First-principles data

ordered Mn8Sn0.5Ge0.5 (space group C2/m) (+1.2% uniaxial strain along [010]) was studied in PET-OMat-S (machine-learned potential), where its energy relative to the unstrained structure equals 0.998 meV atom⁻¹ and its longitudinal stress in uniaxial tension (+) or compression (−) equals 2.191 GPa.

NiPtSi2 (space group Pmn21) was studied in LDA (remark: doubtful: it includes the strain energy of another functional's geometry), where its formation energy per atom equals -0.6 eV atom⁻¹.

D024 TiPt3 (space group P63/mmc) was studied in WC, where its N(E) within ~0.4 eV of EF equals 0.561 states/eV per atom.

WCoNi2Si5 (space group Imm2) was studied in LDA (remark: doubtful: it includes the strain energy of another functional's geometry), where its formation energy per atom equals -0.4 eV atom⁻¹.

Within r²SCAN, MnTe (space group I4/m) (on the lattice of NiTe) is found to have a total magnetic moment per atom of 1.8 μB/atom.

the Ni-Pt-Au-Zn compound NiPtAuZn (space group P4/mmm) (spins ferromagnetic) was studied in LDA, where its total magnetic moment per atom equals 0.0 μB/atom.

ordered Cd0.2Zn0.8O (space group Immm) (+4.5% uniaxial strain along [010], other dimensions held) was studied in LDA, where its calculated minimum direct energy gap equals 0.397 eV.

LuZnPO (space group R-3m) (-2.4% uniaxial strain along [0001]) was studied in HSE06, where its average lateral strain equals 0.502 %.

Within PBEsol, HfMo3C2N2 (space group R-3m) is found to have a calculated density of 10.26 g/cc, a mean NN distance of 2.149 angstrom, a lattice parameter a of 3.080 angstrom, a lattice constant c of 30.65 angstrom and an average Mo-site bond length (6 nearest neighbors) of 2.168 angstrom.

the Zr-Nb-Mn compound ZrNb2Mn (space group P4/mmm) (+3% uniaxial strain along [110]) was studied in WC, where its N(E) within ~0.2 eV of EF equals 0.971 states/eV per atom and its average band velocity magnitude at EF equals 3.507 10⁵ m/s.

When unstrained Ba3CoNb2O9 (P-3m1) is measured, the ordered moment is 0.97 μB (for Co, 0.24 K, neutron powder diffraction). Within PBEsol, 1:2 ordered perovskite barium cobalt niobate (+6.75% shear strain between [0001] and [11-20]) is found to have a N(E) within ~0.4 eV of EF of 0.230 states/eV per atom, a spin polarisation of the electronic states near the Fermi level of -87.59 %, a maximum spin magnetic moment on a single atom of 2.569 Bohr magnetons, an energy relative to the unstrained structure of 11.90 meV atom⁻¹ and a shear stress τ of 4.430 GPa.

Within HSE06, La3AuN3 (space group P4/mmm) (+0.75% uniaxial strain along [100]) is found to have a volume per atom of 18 Å³ per atom.

La4SbP2Te (space group P2/m) was studied in PET-OMAD-S (machine-learned potential), where its formation energy per atom equals -1.4 eV atom⁻¹.

In experiments on unstrained ZnSiAs2 (I-42d), the band gap is 1.7 eV. chalcopyrite zinc silicon diarsenide (+3.6% uniaxial strain along [001], other dimensions held) was studied in B3LYP, where its calculated energy gap equals 2.0 eV.

Within PBEsol, tantalum molybdenum chromium nitride (Ta2MoCrN4) (space group P-6m2) is found to have a bulk modulus K of 356 GPa.

Within EV93, BaTiPb2O6 (space group F-43m) is found to have an average electron effective mass of 0.37 m0.

sodium lithium rhodium sulfide (NaLi2Rh3S6) (space group R-3) (-0.8% uniaxial strain along [0001]) was studied in vdW-DF-cx, where its directional harmonic mean hole mass ⟨1/mh*⟩⁻¹ equals 1.290 m0.

the Zr-Au-Sn compound ZrAuSn (space group P6_3mc) was studied in PBEsol, where its calculated energy gap equals 0.0 eV.

Within HSE06, WAs (space group Pnma) (+2% biaxial strain in the (001) plane) is found to have a calculated energy gap of 0.0 eV.

Within PET-OMat-S (machine-learned potential), zincblende Si0.5Sn0.5 is found to have a volume per atom of 28 Å³ per atom.

ReSn3S2Se6 (space group P3m1) was studied in HSE06 (remark: doubtful: it includes the strain energy of another functional's geometry), where its formation energy per atom equals -0.2 eV atom⁻¹.

In2Sn (space group Fm-3m) (on the lattice of In2Ge) was studied in r²SCAN (remark: without LO-TO splitting), where its maximum zone-center phonon frequency (no LO-TO splitting) equals 138 cm-1.

Rb2LiAuH6 (space group I4/mmm) (-1% uniaxial strain along [100]) was studied in HSE06 (remark: doubtful), where its directional harmonic mean hole mass ⟨1/mh*⟩⁻¹ equals 0.860 m0.

In the lab, unstrained FeSbO4 (rutile, P42/mnm) shows a density of 6 g/cm³ (powder). FeSbO4 (space group I41md) (-1.2% biaxial strain in the (001) plane) was studied in HSE06, where its lattice parameter a equals 6.465 angstrom, its lattice constant c equals 6.216 angstrom, its calculated density equals 6.177 g/cc, its mean NN distance equals 1.964 angstrom, its shortest bond length from Fe to its first coordination sphere equals 1.957 angstrom and its longest Fe bond length in the first coordination shell equals 2.081 angstrom.